## cubic antiperovskite Sr3NBi
PBEsol results
Hill shear modulus: 39.88 GPa
E_VRH: 93.62 GPa
stiffness matrix element C11: 104.1 GPa
stiffness matrix element C12: 19.67 GPa
stiffness matrix element C44: 38.40 GPa
highest Γ-point phonon frequency of the simulation cell: 378.2 cm^-1

## calcite-type LuBO3
PET-OMAD-S (machine-learned potential) results
Hill shear modulus: 30.98 GPa
E_VRH: 84.99 GPa
stiffness matrix element C11: 183.7 GPa
stiffness matrix element C12: 90.84 GPa
stiffness matrix element C13: 88.26 GPa
stiffness matrix element C33: 118.7 GPa

## brucite (MgH2O2), sheared by +1.2% between the [11-20] and [1-100] axes
PBE+D3(BJ) results
Hill shear modulus: 42.43 GPa
E_VRH: 101.8 GPa
strain energy E_s: 0.209 meV/atom
shear stress: 0.706 GPa
VRH Poisson's ratio: 0.199
experiment: unstrained MgH2O2 (P-3m1): shear modulus 35.8 GPa (Brillouin elastic constants)

## BaAuAs [P63/mmc]
PBEsol results
Hill shear modulus: 33.48 GPa
E_VRH: 84.62 GPa
stiffness matrix element C11: 128.8 GPa
stiffness matrix element C12: 49.00 GPa
stiffness matrix element C13: 33.48 GPa
stiffness matrix element C33: 74.00 GPa